DFT results

| crystal | symmetry | case | method | remark | result | expt. |
|---|---|---|---|---|---|---|
| AgInSeS | Cc | - | r2SCAN+rVV10 and r2SCAN | - | wavenumber of the most intense infrared band 311 1/cm; intensity of the strongest infrared line 194 km/mol; total infrared intensity 859 km/mol; largest ω<sub>LO</sub> among the polar modes 336 1/cm | - |
| thallium pentaphosphide | Pmc2<sub>1</sub> | - | r²SCAN | - | root mean square displacement (RMSD) of Tl along the crystallographic a axis at 298 K 0.307 Å; Tl rms displacement from equilibrium along b, ⟨u_b²⟩^(1/2), at 298 K 0.150 Å; rms displacement of Tl along c at 298 K 0.169 Å; root mean square displacement (RMSD) of P along the crystallographic a axis at 298 K 0.104 Å; P rms displacement from equilibrium along b, ⟨u_b²⟩^(1/2), at 298 K 0.134 Å; rms displacement of P along c at 298 K 0.115 Å | - |
| BiCuTeO6 | P2/c | - | HSE | - | high-frequency dielectric constant ε<sub>∞</sub> 4.45; refractive index 2.11; refractive index anisotropy (Δn) 0.327; sub-bandgap reflectance 0.127; electronic polarizability volume 16.0 Å³ per formula unit | - |
| ZnTiTeO<sub>6</sub> | P-31c | - | r²SCAN | - | Zn-projected mean phonon frequency 129 1/cm; Ti-projected mean phonon frequency 305 1/cm; Te-projected mean phonon frequency 245 1/cm; O-projected mean phonon frequency 469 1/cm | - |
| Zn3CrN4 | Pmn21 | - | r²SCAN | - | Fröhlich α (holes) 0.827; hole polaron binding energy 58 meV; polaron-renormalized hole effective mass 1.2 m0; mean energy of the longitudinal polar phonons 69 meV | - |
| AuInTe<sub>2</sub> | I-42m | - | r2SCAN+rVV10 and r2SCAN | - | maximum longitudinal piezoelectric modulus e 0.01 C/m²; absolute hydrostatic piezoelectric constant d<sub>h</sub> 0.0 pC/N; max. coupling kt² 0.0 %; peak electromechanical coupling k² of the shear thickness mode 0.0 %; largest effective e<sub>31</sub> of a substrate-clamped film 0.02 C/m²; highest piezoelectric harvester figure of merit 0.01 GPa | - |
| rhombohedral Lu<sub>6</sub>UO<sub>12</sub> | - | - | r²SCAN | - | largest ω<sub>LO</sub> among the polar modes 667 1/cm | - |
| La<sub>6</sub>WO<sub>12</sub> | R-3 | - | r²SCAN | - | distance to the convex hull 0.0 meV per atom; atomisation energy per atom 6.96 eV atom⁻¹; calculated density 6.59 g cm⁻³; formation energy E<sub>f</sub> calculated with spin–orbit coupling (SOC) -3.501 eV atom⁻¹ | La6WO12 (phase not stated): formation enthalpy = -3.4977 eV/atom |
| TmPtAl | Pnma | - | r²SCAN | - | energy below which phonons contribute half of the electrical resistivity at 77 K 9.8 meV | - |
| SiN2 | Pa-3 | - | r²SCAN | - | Fröhlich α for holes 1.0; electron Fröhlich coupling constant 0.92 | - |
| calcite-type indium orthoborate | - | - | r²SCAN | - | relative change in cell parameter a (%) for a relative volume change of 1% 0.20; Δc/c (%) per 1% ΔV/V 0.60 | - |
| AcBrClF | R3m | - | r2SCAN+rVV10 | - | vibrational contribution to the free energy at 50 K 28 meV per atom; vibrational contribution to the free energy at 100 K 22 meV per atom; vibrational contribution to the free energy at 200 K -1 meV per atom; vibrational contribution to the free energy at 298 K -35 meV per atom; vibrational contribution to the free energy at 600 K -182 meV per atom; vibrational contribution to the free energy at 1000 K -437 meV per atom | - |
| Mn<sub>3</sub>Pt | P-4m2 | - | GGA-PBEsol | - | intrinsic resistivity at 300 K 89.0 uOhm cm | Mn3Pt (cubic L1_2, Pm-3m): resistivity = 65 μΩ cm (single crystal, 300 K, electrical transport) |
| Lu<sub>3</sub>NbO<sub>7</sub> | P-1 | valence-band holes | r2SCAN with spin–orbit coupling | - | S (300 K, doping 1e+18 cm⁻³) 652 μV K⁻¹; S (300 K, doping 1e+19 cm⁻³) 454 μV K⁻¹; S (300 K, doping 1e+20 cm⁻³) 264 μV K⁻¹; S (300 K, doping 1e+21 cm⁻³) 110 μV K⁻¹ | - |
| CdZnS2 | I-42d | holes | r2SCAN with spin–orbit coupling | - | S (300 K, doping 1e+18 cm⁻³) 584 μV K⁻¹; S (300 K, doping 1e+19 cm⁻³) 388 μV K⁻¹; S (300 K, doping 1e+20 cm⁻³) 207 μV K⁻¹; S (300 K, doping 1e+21 cm⁻³) 69 μV K⁻¹ | - |
| SrCuF<sub>5</sub> | C2/c | - | r²SCAN | - | distance to the convex hull 12 meV per atom; atomisation energy per atom 4.20 eV atom⁻¹; calculated density 3.83 g cm⁻³ | - |
| In<sub>2</sub>SnTe | I-42d | valence-band holes | r2SCAN with spin–orbit coupling | The undoped crystal's own electrons and holes change the coefficient by 10 μV/K or more up to 10¹⁹ per cm³ at 300 K, up to 10¹⁹ at 600 K and up to 10²⁰ at 900 K, and the second set's often at heavier doping and lower temperature too. Those values, of which some even have their sign reversed, hang on the gap, and on giving electrons and holes the same relaxation time. r2SCAN usually makes a gap too narrow. HSE06 gives these bands a gap of 0.19 eV | largest ratio of power factor to scattering time at 300 K 5.6 ×10¹⁰ W/(m K² s); largest ratio of power factor to scattering time at 600 K 19 ×10¹⁰ W/(m K² s); largest ratio of power factor to scattering time at 900 K 34 ×10¹⁰ W/(m K² s) | - |
| tetragonal SrHfO3 | I4/mcm | holes | r2SCAN with spin–orbit coupling | - | S (600 K, doping 1e+18 cm⁻³) 831 μV K⁻¹; S (600 K, doping 1e+19 cm⁻³) 633 μV K⁻¹; S (600 K, doping 1e+20 cm⁻³) 436 μV K⁻¹; S (600 K, doping 1e+21 cm⁻³) 244 μV K⁻¹ | - |
| Be<sub>2</sub>PN<sub>3</sub> | Cmc2<sub>1</sub> | - | r²SCAN | - | powder d<sub>eff</sub> 1.71 pm/V; largest nonlinear optical coefficient d with fundamental and second harmonic polarised in the same direction 2.11 pm/V; Miller's ratio 0.046 pm/V | - |
| Pb<sub>3</sub>Zr<sub>2</sub>TiO<sub>9</sub> | Cm | - | r²SCAN | - | C11 158 GPa; C12 63.5 GPa; C13 101 GPa; C22 229 GPa; C23 98.1 GPa; C33 207 GPa | - |
| Ga<sub>2</sub>SnTe | I-42d | T/K = 600 | r2SCAN+rVV10 | - | κ<sub>ph</sub> ∥ a 4.3 W/m·K; LTC along the b-axis 4.3 W/m·K; c-axis phonon thermal conductivity k<sub>ph</sub> 3.8 W/m·K | - |
| Ba<sub>3</sub>Nb<sub>2</sub>O<sub>2</sub>(PO<sub>4</sub>)<sub>4</sub> | P-1 | n-type conduction | HSE06 with spin–orbit coupling | The electrons are so heavy that they may hop rather than move in bands, which the calculation assumes | S (300 K, doping 1e+18 cm⁻³) -758 μV K⁻¹; S (300 K, doping 1e+19 cm⁻³) -560 μV K⁻¹; S (300 K, doping 1e+20 cm⁻³) -360 μV K⁻¹; S (300 K, doping 1e+21 cm⁻³) -155 μV K⁻¹ | - |
| Ni3Ti-type HfPt<sub>3</sub> | - | - | r2SCAN with spin–orbit coupling | The undoped crystal's own electrons and holes change the coefficient by 10 μV/K or more up to 10²⁰ per cm³ at 300 K, up to 10²¹ at 600 K and up to 10²¹ at 900 K, and the second set's often at heavier doping and lower temperature too. Those values, of which some even have their sign reversed, hang on the overlap, and on giving electrons and holes the same relaxation time. HSE06 gives these bands no gap | undoped electrical conductivity over relaxation time at 300 K 62 ×10¹⁸ per Ω m s; undoped electrical conductivity over relaxation time at 600 K 63 ×10¹⁸ per Ω m s; undoped electrical conductivity over relaxation time at 900 K 66 ×10¹⁸ per Ω m s | - |
| tetragonal spinel copper(II) chromite | - | - | r2SCAN+U | - | Cu-projected mean phonon frequency 150 1/cm; Cr-projected mean phonon frequency 323 1/cm; O-projected mean phonon frequency 479 1/cm | - |
| MnTiVSe<sub>2</sub>S<sub>2</sub> | Cm | - | r2SCAN and PBEsol+U | - | largest ω<sub>LO</sub> among the polar modes 392 1/cm | - |
| ZnTi(SO<sub>4</sub>)<sub>3</sub> | R3c | valence-band holes | HSE06 with spin–orbit coupling | The holes are so heavy that they may hop rather than move in bands, which the calculation assumes | largest ratio of power factor to scattering time at 300 K 5.2 ×10¹⁰ W/(m K² s); largest ratio of power factor to scattering time at 600 K 5.8 ×10¹⁰ W/(m K² s); largest ratio of power factor to scattering time at 900 K 5.6 ×10¹⁰ W/(m K² s) | - |
| Cs<sub>2</sub>PSe<sub>5</sub> | P-1 | valence-band holes | HSE06 with spin–orbit coupling | - | S (300 K, doping 1e+18 cm⁻³) 616 μV K⁻¹; S (300 K, doping 1e+19 cm⁻³) 418 μV K⁻¹; S (300 K, doping 1e+20 cm⁻³) 221 μV K⁻¹; S (300 K, doping 1e+21 cm⁻³) 44 μV K⁻¹ | - |
| Ca<sub>2</sub>CuCoN<sub>2</sub> | Pmmm | T/K = 300 | r²SCAN | - | median mean free path of heat carriers 22 nm; κ-weighted median phonon speed 3.6 km s⁻¹; median lifetime of heat-carrying phonons 6.7 ps | - |
| α-silicon nitride | - | - | r²SCAN | - | phonon cut-off frequency ν<sub>max</sub> 1126 1/cm; frequency of the uppermost LO branch as q → 0 1126 1/cm; average phonon frequency 625 1/cm; Debye temperature θ<sub>D</sub> from the average phonon frequency 1199 K; maximum phonon gap 121 1/cm; zero-point energy 116.2 meV per atom | Si3N4 (phase not stated): Debye temperature = 1248 K |
| Cd<sub>3</sub>ZnO<sub>4</sub> | Cmmm | valence-band holes | HSE06 with spin–orbit coupling | - | largest ratio of power factor to scattering time at 300 K 32 ×10¹⁰ W/(m K² s); largest ratio of power factor to scattering time at 600 K 88 ×10¹⁰ W/(m K² s); largest ratio of power factor to scattering time at 900 K 130 ×10¹⁰ W/(m K² s) | - |
| Sr<sub>2</sub>Pt(OH)<sub>8</sub> | P2<sub>1</sub>/c | - | r²SCAN | - | Fröhlich coupling constant α for electrons 7.13; Fröhlich α (holes) 11.5; mean energy of the longitudinal polar phonons 48 meV | - |
| KPrF<sub>4</sub> | Pnma | T/K = 600 | r²SCAN | - | 3rd-order/2nd-order force ratio in percent for thermal displacements with classical statistics 28; Γ<sub>4ph</sub> as a percentage of Γ<sub>total</sub> for heat-carrying phonons 14; Wigner coherence term as a percentage of total κ<sub>L</sub> 30 | - |